* ordered Sc0.25In0.25Al0.5N [P3m1], [0001] axis strained by -3%, remaining dimensions unchanged: GGA-PBEsol mean distance to the nearest neighbour 1.929 Å, shortest distance from In to its first shell of neighbours 2.064 Å, longest distance from In to its first shell of neighbours 2.171 Å
* Fr2NiH4 [I4/mmm], at 1.5 GPa: GGA-PBEsol (remark: doubtful) hole mass (harmonic mean over directions) 5.631 m_e
* Ga4AlInN6 [Cmmm], [001] axis strained by +1.6%, remaining dimensions unchanged: GFN1-xTB (tight binding) energy relative to the unstrained cell 1.893 meV/atom, uniaxial stress, positive in tension 3.266 GPa
* LaYO3 [P2/c]: HSE06+BSE (remark: doubtful) binding energy of the lowest direct exciton 0.617 eV, refractive index at 589 nm with excitons 2.073
* Sc5SiSeS3 [Cm], biaxially strained by -3.6% in the (010) plane: r2SCAN meta-GGA volume 18 Å³ per atom
* ordered PbS0.4Se0.2Te0.4 [I4mm], biaxially strained by +2% in the (110) plane: GGA-PBEsol volume 31 Å³ per atom
* LaIr2GaSi [I4mm]: HSE06 hybrid DFT (remark: without LO-TO splitting) top optical phonon 380 cm⁻¹
* post-perovskite MgGeO3, biaxially strained by +1% in the (100) plane: PET-OMAD-S (machine-learned potential) energy relative to the unstrained cell 2.499 meV/atom, mean in-plane stress, positive in tension 4.225 GPa
* Cu2CdSiS4 [Ama2]: r2SCAN meta-GGA density of states within about 0.4 eV of the Fermi level 0.213 states/eV per atom, energy relative to the I-42m order 160.2 meV/atom
* C18H8N4O2 [C2/m]: HSE06+D3(BJ) volume 10 Å³ per atom [experimental value: volume 10.04 Å³/atom (296 K, diffraction)]
* Nb2MoReSe8 [P3m1], -3% biaxial strain in the (0001) plane, other dimensions held: r²SCAN+rVV10 density of states within about 0.4 eV of the Fermi level 0.546 states/eV per atom, energy relative to the unstrained cell 26.36 meV/atom, mean in-plane stress, positive in tension -6.402 GPa
* TiAu4 [Pnma], biaxially strained by +1.5% in the (001) plane: r²SCAN+SOC density of states within about 0.4 eV of the Fermi level 0.428 states/eV per atom